{"formula": "PmPo", "sg": "Fm-3m", "xc": "PBEsol", "cell length a [angstrom]": 6.376, "ρ_calc [g/cm³]": 9.069, "average nearest-neighbor distance ⟨dNN⟩ [angstrom]": 3.188, "observed": "a = 6.36 Å (diffraction)"}
{"formula": "orthorhombic Ca₅Ga₂P₄", "sg": "No. 64", "case": "at 4 GPa", "xc": "r2SCAN", "cell length a [angstrom]": 5.511, "cell parameter along the b axis [angstrom]": 12.42, "c lattice constant [angstrom]": 15.93, "ρ_calc [g/cm³]": 2.824, "average nearest-neighbor distance ⟨dNN⟩ [angstrom]": 2.555, "shortest P–X distance (X in the first shell) [angstrom]": 2.402}
{"formula": "orthorhombic AgScSrTe₃", "sg": "No. 63", "xc": "PBEsol", "cell length a [angstrom]": 4.273, "cell parameter along the b axis [angstrom]": 14.28, "c lattice constant [angstrom]": 10.94, "ρ_calc [g/cm³]": 6.202, "average nearest-neighbor distance ⟨dNN⟩ [angstrom]": 2.863}
{"formula": "In5As3S3", "sg": "Pmm2", "case": "+2.4% biaxial strain in the (010) plane", "xc": "HSE06", "cell length a [angstrom]": 4.290, "cell parameter along the b axis [angstrom]": 12.42, "c lattice constant [angstrom]": 6.154, "ρ_calc [g/cm³]": 4.532, "average nearest-neighbor distance ⟨dNN⟩ [angstrom]": 2.528, "shortest S–X distance (X in the first shell) [angstrom]": 2.394}
{"formula": "monoclinic Ag₂SSe₅Ta₂", "sg": "No. 8", "case": "-2% uniaxial strain along [010]", "xc": "r2SCAN", "cell length a [angstrom]": 14.81, "cell parameter along the b axis [angstrom]": 3.446, "c lattice constant [angstrom]": 8.131, "ρ_calc [g/cm³]": 8.038, "average nearest-neighbor distance ⟨dNN⟩ [angstrom]": 2.578, "shortest S–X distance (X in the first shell) [angstrom]": 2.529}
{"formula": "L12 Fe₃Ga", "sg": "No. 221", "case": "-0.75% uniaxial strain along [111]", "xc": "PBEsol", "cell length a [angstrom]": 3.593, "ρ_calc [g/cm³]": 8.494, "average nearest-neighbor distance ⟨dNN⟩ [angstrom]": 2.533, "shortest Fe–X distance (X in the first shell) [angstrom]": 2.533, "largest Fe–ligand distance in the first coordination shell [angstrom]": 2.548, "average transverse strain [%]": 0.162, "observed": "unstrained Fe3Ga (Pm-3m): a = 3.701 Å (diffraction)"}
{"formula": "monoclinic AsAuSe₂Y₄", "sg": "No. 10", "case": "-0.8% uniaxial strain along [010]", "xc": "r2SCAN", "cell length a [angstrom]": 7.149, "cell parameter along the b axis [angstrom]": 4.024, "c lattice constant [angstrom]": 7.233, "ρ_calc [g/cm³]": 6.609, "average nearest-neighbor distance ⟨dNN⟩ [angstrom]": 2.894, "shortest Au–X distance (X in the first shell) [angstrom]": 2.893}
{"formula": "tetragonal Cu₄GaY₅", "sg": "No. 123", "case": "at 1 GPa", "xc": "r2SCAN", "cell length a [angstrom]": 3.468, "c lattice constant [angstrom]": 17.38, "ρ_calc [g/cm³]": 6.103, "average nearest-neighbor distance ⟨dNN⟩ [angstrom]": 2.996, "shortest Y–X distance (X in the first shell) [angstrom]": 2.985, "largest Y–ligand distance in the first coordination shell [angstrom]": 3.663}
{"formula": "beta-Bi₂O₃", "case": "+0.5% uniaxial strain along [110]", "xc": "HSE06", "cell length a [angstrom]": 7.907, "c lattice constant [angstrom]": 5.663, "ρ_calc [g/cm³]": 8.742, "average nearest-neighbor distance ⟨dNN⟩ [angstrom]": 2.102, "shortest O–X distance (X in the first shell) [angstrom]": 2.098, "largest O–ligand distance in the first coordination shell [angstrom]": 2.370, "observed": "unstrained Bi2O3 (β, P-421c): a = 7.741, c = 5.634 Å (metastable phase); unstrained Bi2O3 (β, tetragonal, P-421c): density 9.14 g/cm³"}
{"formula": "GdCu2Ge2", "sg": "I4/mmm", "xc": "PBEsol", "cell length a [angstrom]": 4.031, "c lattice constant [angstrom]": 10.17, "ρ_calc [g/cm³]": 8.638, "average nearest-neighbor distance ⟨dNN⟩ [angstrom]": 2.547, "observed": "a = 4.057, c = 10.248 Å (CeAl2Ga2 type)"}
{"formula": "Fe2PtNi5", "sg": "Cmmm", "xc": "PBEsol", "cell length a [angstrom]": 7.140, "cell parameter along the b axis [angstrom]": 7.142, "c lattice constant [angstrom]": 3.544, "ρ_calc [g/cm³]": 11.03, "average nearest-neighbor distance ⟨dNN⟩ [angstrom]": 2.467, "shortest Ni–X distance (X in the first shell) [angstrom]": 2.431}
{"formula": "tetragonal SnTaTi₂", "sg": "No. 131", "case": "-1% biaxial strain in the (001) plane", "xc": "r2SCAN", "cell length a [angstrom]": 5.180, "c lattice constant [angstrom]": 5.326, "ρ_calc [g/cm³]": 9.190, "average nearest-neighbor distance ⟨dNN⟩ [angstrom]": 2.666, "shortest Ta–X distance (X in the first shell) [angstrom]": 2.663, "largest Ta–ligand distance in the first coordination shell [angstrom]": 3.179}
{"formula": "monoclinic O₃Sb₂", "sg": "No. 11", "case": "at 8 GPa", "xc": "r2SCAN+D3(BJ)", "cell length a [angstrom]": 6.460, "cell parameter along the b axis [angstrom]": 7.146, "c lattice constant [angstrom]": 6.559, "ρ_calc [g/cm³]": 6.670, "average nearest-neighbor distance ⟨dNN⟩ [angstrom]": 1.977, "shortest Sb–X distance (X in the first shell) [angstrom]": 1.959, "observed": "O3Sb2 (valentinite, Pccn) at ambient pressure: density 5.76 g/cm³"}
{"formula": "tetragonal Al₄CeGa₂Ir", "sg": "No. 123", "case": "at 6 GPa", "xc": "r2SCAN", "cell length a [angstrom]": 4.151, "c lattice constant [angstrom]": 8.057, "ρ_calc [g/cm³]": 6.933, "average nearest-neighbor distance ⟨dNN⟩ [angstrom]": 2.529, "shortest Ce–X distance (X in the first shell) [angstrom]": 3.158, "largest Ce–ligand distance in the first coordination shell [angstrom]": 3.381}
{"formula": "hexagonal GeMn₂", "sg": "No. 189", "xc": "PBEsol", "cell length a [angstrom]": 6.435, "c lattice constant [angstrom]": 3.327, "ρ_calc [g/cm³]": 7.619, "average nearest-neighbor distance ⟨dNN⟩ [angstrom]": 2.445}
{"formula": "tetragonal Bi₂GeHg", "sg": "No. 122", "case": "-1.6% uniaxial strain along [110]", "xc": "r2SCAN", "cell length a [angstrom]": 6.585, "c lattice constant [angstrom]": 12.88, "ρ_calc [g/cm³]": 8.218, "average nearest-neighbor distance ⟨dNN⟩ [angstrom]": 2.797, "shortest Ge–X distance (X in the first shell) [angstrom]": 2.765, "largest Ge–ligand distance in the first coordination shell [angstrom]": 2.771}
{"formula": "monoclinic CoGePt₃Si₃", "sg": "No. 6", "case": "-0.8% biaxial strain in the (010) plane", "xc": "r2SCAN", "cell length a [angstrom]": 5.376, "cell parameter along the b axis [angstrom]": 3.592, "c lattice constant [angstrom]": 5.963, "ρ_calc [g/cm³]": 11.55, "average nearest-neighbor distance ⟨dNN⟩ [angstrom]": 2.357, "shortest Co–X distance (X in the first shell) [angstrom]": 2.319}
{"formula": "CuAu2In2", "sg": "P-3m1", "xc": "r2SCAN", "cell length a [angstrom]": 4.502, "c lattice constant [angstrom]": 5.625, "ρ_calc [g/cm³]": 11.56, "average nearest-neighbor distance ⟨dNN⟩ [angstrom]": 2.767}
{"formula": "orthorhombic Cu₂HfPdSc₂Zn₃", "sg": "No. 38", "case": "-1.5% biaxial strain in the (001) plane", "xc": "r2SCAN", "cell length a [angstrom]": 3.350, "cell parameter along the b axis [angstrom]": 12.05, "c lattice constant [angstrom]": 7.185, "ρ_calc [g/cm³]": 7.996, "average nearest-neighbor distance ⟨dNN⟩ [angstrom]": 2.617, "shortest Sc–X distance (X in the first shell) [angstrom]": 2.732}
{"formula": "orthorhombic AgAl₂LiSe₈Sn₂", "sg": "No. 44", "case": "+1.5% uniaxial strain along [001]", "xc": "r2SCAN", "cell length a [angstrom]": 7.603, "cell parameter along the b axis [angstrom]": 7.867, "c lattice constant [angstrom]": 11.11, "ρ_calc [g/cm³]": 5.188, "average nearest-neighbor distance ⟨dNN⟩ [angstrom]": 2.584, "shortest Ag–X distance (X in the first shell) [angstrom]": 2.555}
{"formula": "trigonal S₄SeTeTi₃", "sg": "No. 156", "xc": "r2SCAN+D3(BJ)", "cell length a [angstrom]": 3.473, "c lattice constant [angstrom]": 17.81, "ρ_calc [g/cm³]": 4.270, "average nearest-neighbor distance ⟨dNN⟩ [angstrom]": 2.482, "shortest S–X distance (X in the first shell) [angstrom]": 2.430, "largest S–ligand distance in the first coordination shell [angstrom]": 2.439}
{"formula": "Heusler Fe₂GaTi", "xc": "r2SCAN", "remark": "doubtful", "cell length a [angstrom]": 5.955, "ρ_calc [g/cm³]": 7.213, "average nearest-neighbor distance ⟨dNN⟩ [angstrom]": 2.578, "shortest Ti–X distance (X in the first shell) [angstrom]": 2.578, "largest Ti–ligand distance in the first coordination shell [angstrom]": 2.578, "observed": "a = 5.854 Å (diffraction)"}
{"formula": "Sc2HfZrRh12", "sg": "I4/mmm", "xc": "r2SCAN", "cell length a [angstrom]": 7.828, "c lattice constant [angstrom]": 7.825, "ρ_calc [g/cm³]": 11.04, "average nearest-neighbor distance ⟨dNN⟩ [angstrom]": 2.756}
{"formula": "orthorhombic Al₃Cu₁₂Ti", "sg": "No. 42", "case": "-0.5% uniaxial strain along [100]", "xc": "r2SCAN", "cell length a [angstrom]": 8.390, "cell parameter along the b axis [angstrom]": 10.23, "c lattice constant [angstrom]": 9.066, "ρ_calc [g/cm³]": 7.608, "average nearest-neighbor distance ⟨dNN⟩ [angstrom]": 2.525, "shortest Cu–X distance (X in the first shell) [angstrom]": 2.509}
{"formula": "orthorhombic CoFeIr₂", "sg": "No. 59", "case": "+1% biaxial strain in the (001) plane", "xc": "PBEsol", "cell length a [angstrom]": 4.199, "cell parameter along the b axis [angstrom]": 5.364, "c lattice constant [angstrom]": 4.399, "ρ_calc [g/cm³]": 16.73, "average nearest-neighbor distance ⟨dNN⟩ [angstrom]": 2.533, "shortest Fe–X distance (X in the first shell) [angstrom]": 2.533}
{"formula": "rhombohedral BaBiBrCa", "sg": "No. 166", "case": "-1.5% uniaxial strain along [1-100]", "xc": "r2SCAN", "cell length a [angstrom]": 5.253, "c lattice constant [angstrom]": 39.43, "ρ_calc [g/cm³]": 4.879, "average nearest-neighbor distance ⟨dNN⟩ [angstrom]": 3.226, "shortest Bi–X distance (X in the first shell) [angstrom]": 3.186, "largest Bi–ligand distance in the first coordination shell [angstrom]": 3.749}
{"formula": "tetragonal N₂NbTi", "sg": "No. 123", "xc": "r2SCAN", "cell length a [angstrom]": 3.071, "c lattice constant [angstrom]": 4.319, "ρ_calc [g/cm³]": 6.881, "average nearest-neighbor distance ⟨dNN⟩ [angstrom]": 2.159, "shortest Ti–X distance (X in the first shell) [angstrom]": 2.159, "largest Ti–ligand distance in the first coordination shell [angstrom]": 2.172}
{"formula": "orthorhombic Ag₃AuPd₄Pt", "sg": "No. 44", "xc": "r2SCAN", "cell length a [angstrom]": 3.935, "cell parameter along the b axis [angstrom]": 8.534, "c lattice constant [angstrom]": 8.556, "ρ_calc [g/cm³]": 13.19, "average nearest-neighbor distance ⟨dNN⟩ [angstrom]": 2.800, "shortest Ag–X distance (X in the first shell) [angstrom]": 2.803}
{"formula": "tetragonal FeSc₄", "sg": "No. 87", "case": "+1.5% uniaxial strain along [001]", "xc": "r2SCAN", "cell length a [angstrom]": 8.078, "c lattice constant [angstrom]": 3.242, "ρ_calc [g/cm³]": 3.700, "average nearest-neighbor distance ⟨dNN⟩ [angstrom]": 2.697, "shortest Fe–X distance (X in the first shell) [angstrom]": 2.697, "largest Fe–ligand distance in the first coordination shell [angstrom]": 2.697}
{"formula": "orthorhombic S₂Sb₂Se", "sg": "No. 71", "xc": "r2SCAN", "cell length a [angstrom]": 3.983, "cell parameter along the b axis [angstrom]": 5.451, "c lattice constant [angstrom]": 12.49, "ρ_calc [g/cm³]": 4.736, "average nearest-neighbor distance ⟨dNN⟩ [angstrom]": 2.756}
{"formula": "triclinic C₂₇H₂₂N₂O", "sg": "No. 2", "case": "at 3 GPa", "xc": "rVV10", "cell length a [angstrom]": 6.841, "cell parameter along the b axis [angstrom]": 10.03, "c lattice constant [angstrom]": 12.42, "ρ_calc [g/cm³]": 1.599, "average nearest-neighbor distance ⟨dNN⟩ [angstrom]": 1.148, "shortest C–X distance (X in the first shell) [angstrom]": 1.080, "observed": "C27H22N2O (P-1): a = 7.498, b = 10.505, c = 12.782 Å (single crystal, 110 K, single-crystal X-ray diffraction, on the paper's own axes)"}
{"formula": "Ca3SiO", "sg": "Pnma", "xc": "HSE06", "cell length a [angstrom]": 6.655, "cell parameter along the b axis [angstrom]": 9.420, "c lattice constant [angstrom]": 6.674, "ρ_calc [g/cm³]": 2.609, "average nearest-neighbor distance ⟨dNN⟩ [angstrom]": 2.513, "shortest Si–X distance (X in the first shell) [angstrom]": 3.104, "observed": "a = 6.666, b = 9.426, c = 6.676 Å (diffraction, on the paper's own axes)"}